When ordered Ga₀.₇₅Al₀.₂₅N (Cm, #8) (biaxially strained by +2% in the (100) plane) is calculated with GFN1-xTB (tight binding), the V/N is 13.2 Å³ per atom. We ran DFT (PBEsol) on NaCl-type VH and found that its V/N is 7.4 Å³ per atom. We ran DFT (LDA) on VSc₂N₃ (P3̄m1, #164) ([112̄0] axis strained uniaxially by +3.6%) and found that its V/N is 10.0 Å³ per atom. When ordered CdS₀.₅Se₀.₅ (R3̄m, #166) is calculated with DFT (r2SCAN), the V/N is 21.7 Å³ per atom. When half-Heusler BiPtY ([001] axis strained uniaxially by +0.8%) is calculated with MACE-MPA-0+D3(BJ) (machine-learned potential), the V/N is 24.6 Å³ per atom. We ran DFT (PBE) on ordered Co₂As₀.₈P₀.₂ (R3̄m, #166) and found that its V/N is 12.7 Å³ per atom. When AgTaO3 (R-3c) (+1.5% uniaxial strain along [1-100]) is calculated with DFT (PBEsol), the V/N is 12.0 Å³ per atom. Experiment gives unstrained AgTaO3 (R3c) a volume of 12.10 Å³/atom (diffraction). We ran MACE-MPA-0 (machine-learned potential) on Ta₂O₅ (Pbam, #55) (biaxially strained by +1.2% in the (010) plane) (remark: doubtful: it relaxed to a cell whose proportions differ from the given one's by over 8%) and found that its V/N is 17.7 Å³ per atom. Measurements on unstrained Ta2O5 (Pmmm) find a volume of 12.73 Å³/atom (diffraction). We ran DFT (PBE) on FeCrB₂ (I4₁md, #109) ([110] axis strained uniaxially by +2%) and found that its V/N is 8.3 Å³ per atom. We ran rVV10 on WIn₈SSe₆ (P3m1, #156) (at a pressure of 0.5 GPa) and found that its V/N is 29.0 Å³ per atom. We ran DFT (PBE) on In2Te3 (Imm2) and found that its V/N is 38.2 Å³ per atom. Experimentally, In2Te3 (F-43m) has a volume of 35.18 Å³/atom (diffraction). When SnMgO₃ (R32, #155) is calculated with DFT (PBEsol), the V/N is 11.3 Å³ per atom.